When BAlNP (Pmc21) is calculated with r²SCAN, the atomic volume is 10.7 Å³/atom.
When lanthanum oxybromide (P4/nmm, #129) is calculated with GGA-PBEsol, the atomic volume is 20.7 Å³/atom. As measured, it has a volume of 21.31 Å³/atom (diffraction).
When PbSn2GeSe8 (P2/m, #10) is calculated with rVV10, the atomic volume is 25.8 Å³/atom.
When ordered Hf0.5Ti0.5SeTe (P3m1, #156) ((0001) in-plane biaxial strain of +2%) is calculated with DFT-LDA, the atomic volume is 24.6 Å³/atom.
When BiYLa (Fmmm, #69) is calculated with HSE, the atomic volume is 30.9 Å³/atom.
We ran GGA-PBEsol on Cu4RhMo (F-43m, #216) and found that its atomic volume is 12.2 Å³/atom.
When Ga2AuLa (R-3m, #166) ((0001) in-plane biaxial strain of +1.5%) is calculated with r²SCAN+SOC, the atomic volume is 22.4 Å³/atom.
We ran HISS+SOC on Cd3HgZn2Te6 (P3m1) and found that its atomic volume is 32.6 Å³/atom.
We ran r²SCAN on ordered Sn0.5Ge0.25Si0.25 (Fmm2, #42) and found that its atomic volume is 29.4 Å³/atom.
When gamma-magnesium orthogermanate (-3% axial strain in the [001] direction) is calculated with vdW-DF2, the atomic volume is 10.6 Å³/atom. As measured, unstrained Mg2GeO4 (Fd-3m) has a volume of 10.01 Å³/atom (diffraction).
When Zn3AgCu2Pd6 (P-1, #2) is calculated with PET-MAD-S 1.6 (machine-learned potential), the atomic volume is 14.2 Å³/atom.
When ordered GaP0.4As0.2Sb0.4 (R3m, #160) is calculated with GGA-PBEsol, the atomic volume is 23.9 Å³/atom.
When Hf4O2AsTe (P-6m2, #187) is calculated with r²SCAN+D3(BJ), the atomic volume is 16.2 Å³/atom.
We ran PET-MAD-S 1.6 (machine-learned potential) on barium triselenide (P-42_1m, #113) (+1.2% axial strain in the [100] direction) and found that its atomic volume is 28.9 Å³/atom. In the lab, unstrained BaSe3 (P-421m) shows a volume of 28.15 Å³/atom (diffraction).
When MgCaAsI (R-3m, #166) is calculated with rVV10, the atomic volume is 29.7 Å³/atom.
When Ga2ZnSTeSe2 (P1, #1) is calculated with PET-OMat-S (machine-learned potential), the atomic volume is 25.9 Å³/atom.